Relaxed structures from a DFT study of Cu on Hf's site in HfZrO4 (Cmmm)

They can include metastable forms and reference structures, such as a clean host or a free molecule. Learned potentials proposed many of the starting structures, and made any amorphous part.

A periodic cell (1 Cu, 11 Hf, 48 O and 12 Zr atoms, atomic moments summing to 1.2 μB), relaxed in DD-RSH-CAM with forces of up to 0.19 eV/Å left:
72
Lattice="6.855 -6.8707 0 -6.855 -6.8707 0 0 0 -9.7154" pbc="T T T"
O -1.326 -10.3 -9.703
O 1.329 -10.294 -9.702
O -4.842 -6.874 -9.704
O 4.842 -6.873 -9.704
O 0.001 -12.433 -8.173
Zr 0.001 -10.135 -8.111
O -3.433 -8.981 -8.105
O 3.435 -8.981 -8.104
O -0.002 -8.142 -8.117
Zr -3.484 -6.87 -8.119
Zr 3.485 -6.87 -8.119
O 0 -5.528 -8.103
O -3.432 -4.758 -8.107
O 3.433 -4.758 -8.106
Zr 0.002 -3.387 -8.109
O 0 -1.314 -8.126
O -1.325 -10.33 -6.508
O 1.327 -10.33 -6.509
O -2.104 -6.86 -6.479
O 2.104 -6.861 -6.479
O -4.798 -6.818 -6.478
Hf 0 -6.827 -6.471
O 4.798 -6.816 -6.477
Hf -3.423 -3.441 -6.481
O -1.333 -3.401 -6.463
O 1.335 -3.401 -6.464
Hf 3.426 -3.441 -6.481
Hf 0 -0.133 -6.401
Zr 0.002 -10.358 -4.867
O -3.419 -8.98 -4.868
O 3.421 -8.98 -4.867
O 0.001 -8.209 -4.874
Zr -3.406 -6.864 -4.856
Zr 3.406 -6.864 -4.856
O 0.001 -5.557 -4.85
O -3.418 -4.753 -4.858
O 3.419 -4.752 -4.857
O 0 -12.446 -4.85
Zr 0.002 -3.467 -4.846
O 0 -1.35 -4.831
O -4.774 -6.883 -3.258
O 4.775 -6.882 -3.257
Hf 0 -13.724 -3.154
Hf -3.422 -10.297 -3.239
O -1.325 -10.341 -3.249
O 1.331 -10.348 -3.249
Hf 3.425 -10.299 -3.239
O -2.106 -6.886 -3.24
Hf -0.001 -6.932 -3.228
O 2.107 -6.886 -3.239
O -1.335 -3.421 -3.244
O 1.34 -3.413 -3.244
O 0.003 -12.458 -1.563
Zr 0.002 -10.369 -1.604
O -3.433 -8.983 -1.606
O 3.435 -8.984 -1.608
O 0 -8.206 -1.592
Zr -3.502 -6.87 -1.603
Zr 3.502 -6.869 -1.603
O 0 -5.548 -1.645
O -3.44 -4.757 -1.617
O 3.441 -4.756 -1.618
Zr 0.002 -3.409 -1.613
O 0 -1.332 -1.566
O -2.129 -6.853 -0.005
O 2.129 -6.853 -0.005
Hf 0 -6.805 -0.03
O -1.333 -3.476 -0.002
O 1.336 -3.479 -0.002
Hf -3.422 -3.441 -0.002
Hf 3.425 -3.442 -0.002
Cu 0 -0.107 -0.038

A periodic cell (1 Cu, 11 Hf, 48 O and 12 Zr atoms, charge -1, atomic moments summing to 2 μB), relaxed in DD-RSH-CAM with forces of up to 0.11 eV/Å left:
72
Lattice="6.855 -6.8707 0 -6.855 -6.8707 0 0 0 -9.7154" pbc="T T T"
O 0.001 -12.43 -8.137
Zr 0.001 -10.35 -8.111
O -3.438 -8.987 -8.104
O 3.438 -8.987 -8.104
O 0 -8.2 -8.108
Zr -3.499 -6.872 -8.12
Zr 3.501 -6.872 -8.12
O 0 -5.543 -8.107
O -3.439 -4.756 -8.103
O 3.439 -4.756 -8.104
Zr 0.001 -3.393 -8.11
O 0.001 -1.314 -8.138
O -1.335 -10.326 -6.473
O 1.337 -10.325 -6.473
O -4.767 -6.876 -6.459
O -2.101 -6.872 -6.484
Hf 0.001 -6.871 -6.487
O 2.103 -6.872 -6.484
O 4.768 -6.876 -6.459
Hf -3.426 -3.435 -6.478
O -1.335 -3.416 -6.473
O 1.337 -3.417 -6.474
Hf 3.428 -3.436 -6.478
Hf 0.001 -0.001 -6.526
O 0 -12.419 -4.859
Zr 0.001 -10.329 -4.857
O -3.419 -8.986 -4.858
O 3.42 -8.986 -4.857
O 0 -8.2 -4.858
Zr -3.402 -6.872 -4.858
Zr 3.404 -6.872 -4.858
O 0.001 -5.543 -4.858
O -3.42 -4.757 -4.859
O 3.421 -4.757 -4.858
Zr 0.001 -3.414 -4.859
O 0 -1.324 -4.857
O -4.766 -6.869 -3.257
O 4.769 -6.869 -3.257
O -1.336 -10.328 -3.243
O 1.337 -10.33 -3.243
O -2.101 -6.872 -3.232
Hf 0.001 -6.872 -3.229
O 2.103 -6.872 -3.232
Hf -3.427 -3.437 -3.239
O -1.335 -3.421 -3.243
O 1.337 -3.42 -3.243
Hf 3.428 -3.437 -3.238
Hf 0.001 0 -3.19
O 0.001 -12.431 -1.577
Zr 0.001 -10.352 -1.607
O -3.439 -8.987 -1.613
O 3.44 -8.987 -1.613
O 0 -8.2 -1.609
Zr -3.499 -6.871 -1.597
Zr 3.501 -6.872 -1.596
O 0 -5.543 -1.608
O -3.438 -4.756 -1.612
O 3.439 -4.756 -1.612
Zr 0.001 -3.394 -1.606
O 0 -1.315 -1.58
O -1.336 -10.283 -0.001
O 1.338 -10.283 -0.001
O -4.819 -6.875 -0.001
O -2.13 -6.872 0
Hf 0.001 -6.872 0
O 2.132 -6.871 -0.001
O 4.823 -6.875 0
O -1.336 -3.462 0
O 1.338 -3.463 0
Hf -3.427 -3.436 0
Hf 3.429 -3.436 -0.001
Cu 0.003 -0.005 0

A periodic cell (1 Cu, 11 Hf, 48 O and 12 Zr atoms, charge -2, atomic moments summing to 1 μB), relaxed in DD-RSH-CAM with forces of up to 0.18 eV/Å left:
72
Lattice="6.855 -6.8707 0 -6.855 -6.8707 0 0 0 -9.7154" pbc="T T T"
O -1.331 -10.301 -9.713
O 1.347 -10.295 -9.713
Zr 0.006 -10.346 -8.091
O -3.435 -8.987 -8.112
O 3.442 -8.989 -8.112
O 0.005 -8.182 -8.105
Zr -3.473 -6.871 -8.121
Zr 3.496 -6.873 -8.122
O 0.003 -5.543 -8.107
O -3.441 -4.752 -8.094
O 3.449 -4.752 -8.094
Zr 0.007 -3.368 -8.109
O 0.009 -1.337 -8.094
O 0.004 -12.327 -7.891
Hf -3.424 -10.292 -6.475
Hf 3.432 -10.292 -6.475
O -4.743 -6.909 -6.457
O -2.087 -6.869 -6.476
Hf 0.009 -6.866 -6.49
O 2.105 -6.869 -6.476
O 4.761 -6.922 -6.457
O -1.334 -3.433 -6.474
O 1.345 -3.432 -6.472
Hf 0.008 -0.019 -6.516
O -1.355 -10.211 -6.45
O 1.361 -10.21 -6.449
O 0.003 -12.398 -4.874
Zr 0.003 -10.318 -4.856
O 0.004 -8.193 -4.851
Zr -3.39 -6.873 -4.859
Zr 3.406 -6.873 -4.858
O 0.004 -5.554 -4.866
O -3.435 -4.759 -4.87
O 3.44 -4.758 -4.87
Zr 0.003 -3.428 -4.861
O -3.436 -8.986 -4.847
O 3.442 -8.987 -4.846
O 0.003 -1.345 -4.846
O -4.741 -6.838 -3.261
O 4.76 -6.826 -3.259
O -1.356 -3.534 -3.268
O 1.362 -3.534 -3.269
Hf 0.008 -13.725 -3.204
O -1.335 -10.32 -3.243
O 1.345 -10.323 -3.245
O -2.086 -6.883 -3.243
Hf 0.008 -6.882 -3.226
O 2.104 -6.883 -3.242
Hf -3.423 -3.454 -3.242
Hf 3.431 -3.454 -3.242
O 0.008 -1.426 -1.839
O 0.011 -12.417 -1.62
Zr 0.007 -10.385 -1.608
O -3.441 -8.994 -1.624
O 3.45 -8.995 -1.625
O 0.003 -8.205 -1.61
Zr -3.474 -6.875 -1.597
Zr 3.494 -6.875 -1.595
O 0.007 -5.567 -1.613
O -3.434 -4.759 -1.605
O 3.44 -4.758 -1.605
Zr 0.006 -3.404 -1.627
Hf -3.421 -10.309 -0.001
Cu -6.829 -6.891 -0.002
O -4.728 -6.881 -0.001
O -2.102 -6.875 -0.001
Hf 0.008 -6.874 -0.001
O 2.121 -6.874 0
O 4.758 -6.885 -0.001
O -1.331 -3.452 -0.004
O 1.347 -3.459 -0.004
Hf -3.421 -3.437 -0.001

A periodic cell (1 Cu, 11 Hf, 48 O and 12 Zr atoms, charge -3), relaxed in DD-RSH-CAM:
72
Lattice="6.855 -6.8707 0 -6.855 -6.8707 0 0 0 -9.7154" pbc="T T T"
Zr 0.001 -10.344 -8.091
O -3.446 -8.994 -8.104
O 3.448 -8.994 -8.103
O 0.001 -8.186 -8.101
Zr -3.476 -6.875 -8.127
Zr 3.478 -6.875 -8.129
O 0 -5.56 -8.1
O -3.442 -4.754 -8.104
O 3.444 -4.754 -8.103
Zr 0.001 -3.394 -8.092
O 0.001 -12.301 -7.878
O 0.001 -1.446 -7.864
O -1.358 -10.212 -6.451
O 1.359 -10.212 -6.45
O -4.736 -6.871 -6.457
O -2.084 -6.878 -6.46
Hf 0.001 -6.872 -6.487
O 2.087 -6.877 -6.461
O 4.737 -6.871 -6.458
Hf -3.426 -3.439 -6.476
Hf 3.427 -3.438 -6.476
Hf 0.001 -0.001 -6.513
O -1.357 -3.533 -6.449
O 1.358 -3.533 -6.449
O -0.001 -12.388 -4.858
Zr 0 -10.316 -4.858
O -3.459 -8.99 -4.858
O 3.46 -8.99 -4.858
O 0.001 -8.189 -4.858
Zr -3.403 -6.874 -4.858
Zr 3.406 -6.874 -4.858
O 0.001 -5.556 -4.858
O -3.456 -4.758 -4.858
O 3.457 -4.757 -4.858
Zr 0 -3.425 -4.858
O -0.001 -1.352 -4.858
O -1.357 -10.212 -3.265
O 1.358 -10.212 -3.266
O -4.736 -6.87 -3.259
O -2.084 -6.878 -3.256
O 2.087 -6.878 -3.256
O 4.737 -6.87 -3.259
O -1.358 -3.533 -3.267
O 1.358 -3.533 -3.267
Hf 0.001 -6.872 -3.229
Hf -3.426 -3.438 -3.24
Hf 3.427 -3.438 -3.24
Hf 0 0 -3.204
O 0.001 -1.447 -1.854
O 0.001 -12.301 -1.838
Zr 0.001 -10.344 -1.624
O -3.447 -8.994 -1.612
O 3.448 -8.994 -1.613
O 0.001 -8.186 -1.615
Zr -3.476 -6.875 -1.589
Zr 3.478 -6.875 -1.586
O 0.001 -5.559 -1.616
O -3.442 -4.754 -1.612
O 3.444 -4.754 -1.613
Zr 0.001 -3.395 -1.625
Cu 0.002 -13.667 -0.003
O -1.338 -10.283 0
O 1.341 -10.282 0
O -4.663 -6.871 0
O -2.074 -6.88 0
Hf 0.001 -6.871 0
O 2.075 -6.88 0
O 4.668 -6.871 0
O -1.337 -3.465 -0.001
O 1.34 -3.466 0
Hf -3.426 -3.438 0
Hf 3.427 -3.439 0

A periodic cell (1 Cu, 11 Hf, 48 O and 12 Zr atoms, charge +1, atomic moments summing to 2 μB), relaxed in DD-RSH-CAM:
72
Lattice="6.855 -6.8707 0 -6.855 -6.8707 0 0 0 -9.7154" pbc="T T T"
O -1.286 -10.322 -9.7
O 1.376 -10.29 -9.706
O -4.816 -6.874 -9.706
O 4.932 -6.869 -9.712
O 0.028 -12.426 -8.172
Zr 0.05 -10.126 -8.108
O -3.414 -8.992 -8.105
O 3.447 -8.963 -8.126
O 0.046 -8.126 -8.115
Zr -3.492 -6.88 -8.111
O -0.006 -5.532 -8.089
O -3.415 -4.763 -8.099
O 3.45 -4.791 -8.118
Zr 0.041 -3.385 -8.107
O 0.018 -1.305 -8.145
Zr 3.28 -6.875 -8.023
O 1.37 -10.359 -6.497
Hf -3.392 -10.312 -6.476
O -1.29 -10.317 -6.521
O -2.139 -6.877 -6.473
O 4.738 -6.877 -6.513
O -4.832 -6.848 -6.481
Hf -0.076 -6.828 -6.455
Hf -3.384 -3.45 -6.476
O -1.295 -3.422 -6.466
O 1.377 -3.397 -6.463
O 2.059 -6.861 -6.441
Hf -0.034 -0.151 -6.411
O -0.068 -12.475 -4.853
Zr 0.029 -10.375 -4.868
O -3.393 -8.997 -4.862
O 3.442 -8.986 -4.865
O -0.021 -8.218 -4.875
Zr -3.469 -6.88 -4.857
Zr 3.462 -6.879 -4.859
O -3.405 -4.763 -4.857
O 3.444 -4.771 -4.858
O -0.026 -5.565 -4.845
Zr 0.041 -3.476 -4.842
O -0.014 -1.357 -4.834
O 1.368 -10.375 -3.256
O -4.808 -6.928 -3.258
O 2.06 -6.937 -3.277
Hf -3.384 -10.307 -3.239
O -1.292 -10.333 -3.237
O -2.142 -6.884 -3.248
Hf -0.078 -6.945 -3.239
O 4.722 -6.882 -3.218
O 1.384 -3.453 -3.242
Hf -3.392 -3.442 -3.242
O -1.3 -3.422 -3.236
Hf 6.822 -6.871 -3.147
Zr 3.288 -6.886 -1.698
O 0.002 -5.555 -1.657
O 0.057 -12.465 -1.562
Zr 0.047 -10.36 -1.602
O -3.416 -8.995 -1.606
O 3.448 -8.969 -1.588
O 0.001 -8.202 -1.588
Zr -3.509 -6.881 -1.614
O -3.423 -4.765 -1.623
O 3.457 -4.792 -1.598
Zr 0.042 -3.413 -1.611
O 0.019 -1.323 -1.552
Hf -3.398 -10.317 -0.001
Cu -6.736 -6.925 -0.038
O -2.137 -6.86 -0.003
Hf -0.053 -6.787 -0.029
O 2.105 -6.845 -0.003
Hf -3.384 -3.461 -0.002
O -1.296 -3.457 -0.002
O 1.375 -3.512 0.001

A periodic cell (12 Hf, 48 O and 12 Zr atoms), relaxed in DD-RSH-CAM with forces of up to 0.11 eV/Å left:
72
Lattice="6.855 -6.8707 0 -6.855 -6.8707 0 0 0 -9.7154" pbc="T T T"
Hf 3.425 -10.304 -9.714
O 0.028 -12.423 -8.103
Zr -0.001 -10.307 -8.097
O -3.415 -8.976 -8.11
O 3.439 -8.97 -8.109
O 0.009 -8.198 -8.109
Zr -3.385 -6.859 -8.099
Zr 3.465 -6.859 -8.099
O 0.028 -5.55 -8.101
O -3.426 -4.754 -8.1
O 3.422 -4.754 -8.104
Zr -0.002 -3.436 -8.099
O 0.005 -1.325 -8.11
Hf -3.428 -10.298 -6.48
O -1.333 -10.324 -6.468
O 1.338 -10.284 -6.471
Hf 3.427 -10.295 -6.476
Hf -6.824 -6.871 -6.475
O -4.726 -6.871 -6.472
Hf 0.032 -6.87 -6.476
O 2.128 -6.873 -6.47
O -2.055 -6.833 -6.471
O 4.798 -6.828 -6.47
O -1.331 -3.444 -6.468
O 1.337 -3.42 -6.47
O 0.031 -12.423 -4.86
Zr 0.003 -10.312 -4.857
O -3.411 -8.975 -4.861
O 3.444 -8.974 -4.855
O 0.007 -8.196 -4.858
Zr -3.397 -6.858 -4.859
Zr 3.455 -6.858 -4.858
O 0.031 -5.551 -4.858
O -3.43 -4.748 -4.858
O 3.421 -4.749 -4.86
Zr 0.002 -3.437 -4.857
O 0.009 -1.326 -4.858
Hf -3.427 -10.299 -3.242
O -1.332 -10.32 -3.248
O 1.337 -10.287 -3.247
Hf 3.426 -10.299 -3.237
Hf -6.823 -6.874 -3.241
O -4.726 -6.874 -3.247
Hf 0.03 -6.874 -3.239
O 2.126 -6.874 -3.247
O -2.055 -6.837 -3.247
O 4.799 -6.825 -3.247
O -1.332 -3.449 -3.247
O 1.338 -3.415 -3.246
O 0.029 -12.421 -1.615
Zr 0 -10.311 -1.62
O -3.412 -8.976 -1.609
O 3.442 -8.972 -1.607
O 0.007 -8.197 -1.608
Zr -3.387 -6.86 -1.621
Zr 3.466 -6.857 -1.619
O 0.029 -5.548 -1.616
O -3.433 -4.754 -1.613
O 3.424 -4.752 -1.616
Zr -0.001 -3.439 -1.619
O 0.006 -1.326 -1.611
O -1.331 -10.33 -0.002
O 1.33 -10.306 0.001
Hf -6.818 -6.867 -0.003
O -4.723 -6.872 -0.001
Hf 0.033 -6.865 -0.001
O 2.131 -6.869 -0.002
O -2.057 -6.816 -0.002
O 4.795 -6.814 -0.001
O -1.331 -3.454 -0.001
O 1.331 -3.434 -0.001
Hf 3.425 -3.432 -0.001

A periodic cell (1 Cu, 11 Hf, 48 O and 12 Zr atoms, charge +1, atomic moments summing to 1.9 μB), relaxed in HSE06:
72
Lattice="6.855 -6.8707 0 -6.855 -6.8707 0 0 0 -9.7154" pbc="T T T"
O -1.318 -10.315 -9.691
O 1.36 -10.3 -9.694
O -4.805 -6.876 -9.706
O 0.028 -12.434 -8.168
Zr 0.023 -10.148 -8.099
O -3.417 -9.002 -8.089
O 3.465 -8.967 -8.119
O 0.011 -8.14 -8.099
Zr -3.473 -6.885 -8.108
O 0.002 -5.54 -8.09
O -3.421 -4.763 -8.089
O 3.474 -4.797 -8.117
Zr 0.021 -3.394 -8.109
O 0.02 -1.314 -8.126
Zr 3.308 -6.88 -8.032
Hf -3.406 -10.324 -6.477
O -1.314 -10.342 -6.505
O 1.357 -10.318 -6.496
O -4.806 -6.855 -6.485
O -2.114 -6.875 -6.485
O 2.071 -6.87 -6.454
O 4.768 -6.862 -6.509
Hf -0.057 -6.831 -6.458
Hf -3.398 -3.446 -6.478
O -1.319 -3.418 -6.476
O 1.361 -3.447 -6.473
Hf -0.013 -0.137 -6.424
O -0.019 -12.462 -4.861
Zr 0.018 -10.359 -4.859
O -3.403 -9 -4.865
O 3.442 -8.984 -4.865
O -0.03 -8.213 -4.879
Zr -3.441 -6.877 -4.856
Zr 3.475 -6.877 -4.859
O -3.403 -4.758 -4.858
O 3.45 -4.773 -4.857
O -0.03 -5.567 -4.837
Zr 0.02 -3.473 -4.845
O -0.014 -1.352 -4.83
O -4.787 -6.88 -3.254
O 2.07 -6.891 -3.269
Hf -3.399 -10.314 -3.239
O -1.315 -10.338 -3.23
O 1.356 -10.314 -3.237
O -2.117 -6.895 -3.233
Hf -0.057 -6.94 -3.239
O 4.749 -6.886 -3.223
Hf 6.838 -6.86 -3.167
O 1.366 -3.452 -3.235
Hf -3.406 -3.437 -3.24
O -1.323 -3.427 -3.228
Zr 3.314 -6.884 -1.694
O 0.022 -12.45 -1.584
Zr 0.022 -10.354 -1.598
O -3.418 -9.002 -1.621
O 3.462 -8.97 -1.595
O 0.005 -8.204 -1.598
Zr -3.495 -6.88 -1.617
O 0.008 -5.562 -1.648
O -3.433 -4.761 -1.631
O 3.481 -4.794 -1.601
Zr 0.022 -3.429 -1.61
O 0.03 -1.328 -1.585
Cu -6.749 -6.943 -0.053
Hf -3.413 -10.308 -0.001
O -2.117 -6.864 -0.006
O 2.102 -6.861 -0.003
O 4.923 -6.885 -0.002
Hf -0.042 -6.807 -0.021
Hf -3.403 -3.468 0
O -1.324 -3.469 -0.004
O 1.366 -3.474 -0.001

A periodic cell (1 Cu, 11 Hf, 48 O and 12 Zr atoms, atomic moments summing to 1.1 μB), relaxed in HSE06 with forces of up to 0.14 eV/Å left:
72
Lattice="6.855 -6.8707 0 -6.855 -6.8707 0 0 0 -9.7154" pbc="T T T"
O -1.335 -10.304 -9.693
O 1.337 -10.303 -9.693
O -4.819 -6.868 -9.707
O 4.819 -6.87 -9.71
O -0.001 -12.43 -8.164
Zr 0.002 -10.15 -8.096
O -3.425 -8.991 -8.095
O 3.427 -8.991 -8.095
O 0.001 -8.143 -8.104
Zr -3.472 -6.878 -8.115
Zr 3.475 -6.878 -8.117
O 0.001 -5.526 -8.094
O -3.43 -4.76 -8.097
O 3.431 -4.76 -8.097
Zr 0.002 -3.381 -8.106
O 0.001 -1.308 -8.125
O -1.332 -10.331 -6.495
O 1.335 -10.329 -6.494
O -4.791 -6.852 -6.484
O -2.091 -6.867 -6.486
O 2.093 -6.867 -6.487
O 4.793 -6.851 -6.485
Hf 0.001 -6.826 -6.471
Hf -3.422 -3.444 -6.482
O -1.337 -3.425 -6.473
O 1.34 -3.426 -6.473
Hf 3.424 -3.445 -6.482
Hf 0.001 -0.128 -6.421
O 0.001 -12.445 -4.864
Zr 0.001 -10.348 -4.856
O -3.413 -8.985 -4.868
O 3.416 -8.985 -4.867
O 0.001 -8.203 -4.877
Zr -3.397 -6.87 -4.856
Zr 3.4 -6.87 -4.857
O -3.418 -4.755 -4.856
O 3.419 -4.755 -4.855
O 0.001 -5.562 -4.839
Zr 0.001 -3.467 -4.847
O 0 -1.352 -4.833
O -4.773 -6.876 -3.254
O 4.774 -6.876 -3.253
Hf 0 -13.721 -3.178
Hf -3.423 -10.298 -3.236
O -1.334 -10.315 -3.236
O 1.335 -10.315 -3.236
Hf 3.425 -10.298 -3.236
O -2.093 -6.882 -3.232
Hf 0 -6.934 -3.223
O 2.094 -6.882 -3.233
O -1.342 -3.429 -3.235
O 1.343 -3.428 -3.235
O 0.001 -12.433 -1.604
Zr 0 -10.353 -1.601
O -3.429 -8.986 -1.615
O 3.431 -8.986 -1.616
O 0 -8.199 -1.592
Zr -3.489 -6.87 -1.609
Zr 3.488 -6.869 -1.609
O 0.001 -5.549 -1.641
O -3.443 -4.754 -1.625
O 3.445 -4.753 -1.625
Zr 0 -3.414 -1.616
O 0.001 -1.32 -1.591
Cu 0 -0.068 -0.054
O -2.108 -6.854 -0.006
O 2.109 -6.854 -0.006
Hf 0 -6.803 -0.021
O -1.339 -3.456 -0.004
O 1.341 -3.456 -0.004
Hf -3.421 -3.442 -0.002
Hf 3.424 -3.443 -0.001

A periodic cell (1 Cu, 11 Hf, 48 O and 12 Zr atoms, charge +3), relaxed in HSE06 with forces of up to 0.14 eV/Å left:
72
Lattice="6.855 -6.8707 0 -6.855 -6.8707 0 0 0 -9.7154" pbc="T T T"
O -1.364 -10.389 -9.677
O -2.176 -6.832 -9.692
O 4.711 -6.747 -9.692
O -4.942 -5.699 -8.734
O -0.057 -1.224 -8.334
O -3.823 -4.912 -8.201
Zr -0.046 -3.401 -8.153
O 0.686 -12.349 -8.109
Zr -0.014 -10.137 -8.106
O -3.432 -9.04 -8.13
O 3.437 -9.04 -8.111
O -0.085 -8.137 -8.103
Zr 3.445 -6.881 -8.106
O -0.013 -5.54 -8.101
O 3.344 -4.789 -8.081
Zr -3.203 -7.088 -7.954
O -1.357 -10.414 -6.531
O 1.311 -10.205 -6.474
O -4.712 -7.035 -6.496
O 2.136 -6.913 -6.458
O 4.838 -6.853 -6.525
Hf 0.099 -6.838 -6.452
O -1.41 -3.459 -6.53
Hf 3.376 -3.5 -6.466
O 1.288 -3.37 -6.517
Hf 0.051 -0.141 -6.468
Hf 3.359 -10.182 -6.39
O -2.037 -6.85 -6.42
O 0.075 -12.495 -4.923
Zr -0.044 -10.368 -4.863
O -3.408 -8.992 -4.878
O 0.01 -8.226 -4.879
Zr -3.498 -6.874 -4.867
Zr 3.516 -6.835 -4.855
O 0.047 -5.573 -4.851
O -3.485 -4.755 -4.904
Zr -0.055 -3.487 -4.881
O 0.02 -1.351 -4.878
O 3.423 -8.98 -4.835
O 3.394 -4.759 -4.849
Hf 0.102 -6.954 -3.265
O -2.034 -6.87 -3.308
O 2.138 -6.892 -3.262
O -1.381 -3.467 -3.253
O 1.306 -3.438 -3.272
O -1.375 -10.36 -3.237
O 1.292 -10.402 -3.215
Hf -3.47 -10.259 -3.247
Hf -6.804 -6.901 -3.208
O -4.705 -6.862 -3.2
O 4.824 -6.885 -3.239
Hf -3.47 -3.5 -3.247
Zr -3.195 -6.878 -1.763
O 3.427 -8.978 -1.678
O -0.022 -5.592 -1.657
O 3.389 -4.75 -1.665
Zr -0.062 -10.333 -1.597
O -3.456 -8.949 -1.576
O -0.09 -8.225 -1.617
Zr 3.465 -6.828 -1.636
O -3.481 -4.791 -1.603
Zr -0.011 -3.478 -1.647
O 0.167 -1.372 -1.637
O -0.059 -12.606 -1.498
Cu 6.587 -7.042 -0.196
Hf 3.388 -10.188 -0.107
O 1.308 -10.185 -0.03
O 2.077 -6.913 -0.024
Hf 0.04 -6.814 -0.021
O -1.403 -3.486 -0.025
O 1.311 -3.51 -0.015
Hf 3.391 -3.53 -0.02
